Compound & Space group & System & measured & Functional & V/N [A^3/atom] \\
\hline
Cd5SSeTe3 & R3m & -0.8% uniaxial strain along [0001] & - & LDA & 30 \\
In7PAs6 & R3m & at 8 GPa & - & HISS+SOC & 25 \\
diyttrium carbide electride & - & - & volume = 22.71 Å³/atom (diffraction) & SOGGA & 22 \\
Ba4P2S & Cmce & - & - & HISS+SOC & 38 \\
3R-tungsten disulfide & R3m & -1.2% uniaxial strain along [1-100] & unstrained WS2 (R3m): volume = 17.74 Å³/atom (diffraction) & rev-vdW-DF2 & 18 \\
Zr3Ga & Pmmn & - & - & r²SCAN & 21 \\
Nb3V3Ir2 & R32 & - & - & r²SCAN & 15 \\
lutetium(III) selenide & R-3c & - & - & MACE-MPA-0+D3(BJ) (machine-learned potential) & 26 \\
Rb4HCl2Br & P2/m & - & - & PET-OMAD-S (machine-learned potential) & 35 \\
GaSiSb & P-3m1 & - & - & r²SCAN & 26 \\
RbCsAg2Te2 & C2/m & - & - & PBEsol & 35 \\
MgHg2ZnSeTe3 & Cm & - & - & PBEsol & 31 \\